DFT results

| crystal | space group | method | result | measured |
|---|---|---|---|---|
| MgV4O10 | P-1 | r²SCAN+U | mean linear CTE at 300 K (r2SCAN+U, full QHA) 8.1 ppm/K; degree of cancellation of the positive thermal expansivity contribution by negative-γ phonon modes at T = 300 K (Hubbard-corrected r2SCAN) 1 % | - |
| pyrolusite (MnO₂) | - | r²SCAN+U | mean linear CTE at 300 K (r2SCAN+U, full QHA) 4.8 ppm/K; degree of cancellation of the positive thermal expansivity contribution by negative-γ phonon modes at T = 300 K (Hubbard-corrected r2SCAN) 4 %; strength of the thermoelastic relaxation at 300 K from r2SCAN with a Hubbard U correction 4.65 parts per thousand | linear thermal expansion coefficient 8.53 10⁻⁶/K (powder, 298 to 673 K, high-temperature in situ X-ray diffraction in air) |
| double perovskite Ba₂MnWO₆ | No. 225 | r²SCAN+U | mean linear CTE at 300 K (r2SCAN+U, full QHA) 10.7 ppm/K; degree of cancellation of the positive thermal expansivity contribution by negative-γ phonon modes at T = 300 K (Hubbard-corrected r2SCAN) 0.00 % | - |
| Ba₄Ag₂O₇ | No. 14 | r²SCAN+U | mean linear CTE at 300 K (r2SCAN+U, full QHA) 16.5 ppm/K; degree of cancellation of the positive thermal expansivity contribution by negative-γ phonon modes at T = 300 K (Hubbard-corrected r2SCAN) 0.00 % | - |